Computed values

Calculations on wurtzite magnesium telluride [P63mc] with DFT-r2SCAN yield a lattice parameter a of 4.573 Å, a lattice parameter c of 7.451 Å, a crystallographic density D_x of 3.739 g/cm3, an average nearest-neighbor distance ⟨d_NN⟩ of 2.797 Å, a d_min(Te–first shell) of 2.797 Å and a maximum first-shell Te–neighbour separation r_max of 2.803 Å. In the lab, it shows a = 4.54, c = 7.395 Å and a density of 3.85 g/cm³ (wurtzite).

Calculations on rhombohedral vanadium disulfide (VS2) [R3m] with r2SCAN+D3(BJ) yield a lattice parameter a of 3.169 Å, a lattice parameter c of 17.96 Å, a crystallographic density D_x of 3.668 g/cm3, an average nearest-neighbor distance ⟨d_NN⟩ of 2.351 Å, a d_min(S–first shell) of 2.350 Å and a maximum first-shell S–neighbour separation r_max of 2.353 Å.